Crystal & Space group & Case & Method & Remark & Result & experimental value \\
\hline
Zn2SeTe & R3m, no. 160 & R3m order with 12% unlike pairs & PET-OMat-S (machine-learned potential) & - & atomic volume 26.5 Å^3/atom & - \\
GeSeTe & Immm, no. 71 & at 1.5 GPa & r2SCAN+D3(BJ) & - & atomic volume 28.6 Å^3/atom & - \\
LiGaS2 & I-42d & - & DFT-HSE06 & - & formation energy per atom -1.15 eV atom⁻¹ & - \\
Fe2MnNi intermetallic & Fm-3m, no. 225 & - & MS-PBEl & - & atomic volume 11.4 Å^3/atom & - \\
C16H4Cl4N4 & P-1, no. 2 & at 4 GPa & r2SCAN+D3(BJ) & - & calculated band-gap energy 1.59 eV & - \\
ZrP2O6H2 & P-3m1, no. 164 & - & DD-RSH-CAM & - & calculated min. direct gap 8.271 eV & - \\
strontium nickel phosphide SrNi2P2 & I4/mmm, no. 139 & +2.4% biaxial strain in the (110) plane & DFT-PBEsol & - & atomic volume 16.4 Å^3/atom & - \\
CoPt5Zn4 intermetallic & P4/mmm, no. 123 & - & MACE-MPA-0 (machine-learned potential) & - & B_0 188 GPa & - \\
VCr2AlB4 & Pmmm & - & DFT-PBEsol & - & lowest q = 0 optical phonon frequency ν_opt (minus sign if imaginary) 222.5 cm-1 & - \\
YHCl2 & P6_3/mmc, no. 194 & +1% uniaxial strain along [1-100], other dimensions held & PET-MAD-S 1.6+D3(BJ) (machine-learned potential) & - & E(ε) − E(0) 0.745 meV/atom; tension-positive uniaxial stress 1.174 GPa & - \\
Y2ScRu9 intermetallic & R-3m, no. 166 & - & v2-sregTM & - & mean density of states in a window of roughly ±0.4 eV centred on E_F 1.273 states/eV per atom; spin polarization near E_F 0.26 %; maximum local spin moment 0.527 Bohr magnetons & - \\
gallium telluride Ga2Te5 & I4/m, no. 87 & +1% uniaxial strain along [100] & DFT-r2SCAN & - & E(ε) − E(0) 0.293 meV/atom; tension-positive uniaxial stress 0.365 GPa & - \\
LuScH4F2 & I4/mmm, no. 139 & - & DFT-r2SCAN & - & harmonic average of the effective mass of holes over crystal directions 0.650 m_e & - \\
Mn3Fe2Co2 intermetallic & Fmmm, no. 69 & - & PET-OMat-S (machine-learned potential) & - & B_0 179 GPa & - \\
TeO2 & P-421m & - & DSH & - & calculated min. direct gap 5.984 eV & TeO2 (alpha-TeO2 (paratellurite), P41212): smallest direct gap 3.79 eV (powder, diffuse reflectance spectroscopy) \\
Zr3NiGe2Si2 & Pmm2, no. 25 & at 15 GPa & PET-OMat-S (machine-learned potential) & - & atomic volume 15.7 Å^3/atom & - \\
YAgSe2 & R-3m & on the lattice of ScAgSe2 & DFT-r2SCAN & - & average nearest-neighbor distance 2.802 angstrom; ⟨d⟩ from the Y site to its 6 NNs 2.801 angstrom & - \\
manganese nickel iridium silicide Mn3Ni2IrSi6 & C2/m, no. 12 & - & SevenNet-0 (machine-learned potential) & without LO-TO splitting & top zone-centre optical mode 314 cm-1 & - \\
Ni2CuAl intermetallic & P4/mmm, no. 123 & - & DFT-PBEsol & without LO-TO splitting & top zone-centre optical mode 331 cm-1 & - \\
Cs2FeSe2O6 & R-3m & - & B3LYP & - & calculated band-gap energy 3.81 eV & - \\
RuPtNi3Al5 intermetallic & P4mm, no. 99 & - & MS1 & - & atomic volume 12.6 Å^3/atom & - \\
V4Pd & Fmmm & - & MEAM (force field) & without LO-TO splitting & top zone-centre optical mode 264 cm-1 & - \\
Y2Zn2In intermetallic & P4/mbm, no. 127 & - & DFT (LDA) & doubtful & mean density of states in a window of roughly ±0.2 eV centred on E_F 0.904 states/eV per atom & - \\
epsilon-Cu3Sn & Pmmn & +3.6% shear strain between [100] and [010] & DFT-PBEsol & - & mean density of states in a window of roughly ±0.2 eV centred on E_F 0.265 states/eV per atom; E(ε) − E(0) 3.646 meV/atom; shear stress τ 2.259 GPa & - \\
Ge4H11NO2Te & Pmn2_1, no. 31 & - & rVV10 & - & calculated min. direct gap 2.235 eV & - \\
strontium aluminum phosphide SrAl2P2 & P6_3/mmc, no. 194 & - & PBEsol+D3(BJ) & - & atomic volume 21.8 Å^3/atom & - \\
Ti3Au2In intermetallic & P4/mmm, no. 123 & - & PET-OMat-S (machine-learned potential) & - & atomic volume 17.8 Å^3/atom & - \\
KLaSiSe2S2 & P2_1, no. 4 & - & DFT-HSE06 & - & atomic volume 28.6 Å^3/atom & - \\
calcium magnesium phosphide CaMg2P2 & I4/mmm, no. 139 & - & DFT (LDA) & doubtful: it includes the strain energy of another functional's geometry & formation energy per atom -0.78 eV atom⁻¹ & - \\
zirconium tungsten molybdenum carbide ZrW2MoC4 & C2/m, no. 12 & - & DFT-r2SCAN & doubtful: the cells may differ in a second way, such as a distortion that only some of them made, so their differences needn't come from the stated change & average nearest-neighbor distance 2.150 angstrom; cell length a 10.39 angstrom; unit cell dimension b 3.115 angstrom; length of lattice vector c 5.521 angstrom; β (conventional cell) 99.37 degrees; ⟨d⟩ from the Mo site to its 6 NNs 2.235 angstrom & - \\
Rh2RuAl4 intermetallic & R3m, no. 160 & +2% biaxial strain in the (0001) plane & DFT-HSE06 & - & E(ε) − E(0) 10.17 meV/atom; average in-plane stress (tensile positive) 5.300 GPa & - \\
MnFePtNi intermetallic & Pmmm, no. 47 & - & DFT-PBEsol & - & ρ_calc 12.41 g/cc; average nearest-neighbor distance 2.581 angstrom; cell length a 3.639 angstrom; unit cell dimension b 3.659 angstrom; length of lattice vector c 3.663 angstrom; ⟨d⟩ from the Fe site to its 12 NNs 2.584 angstrom & - \\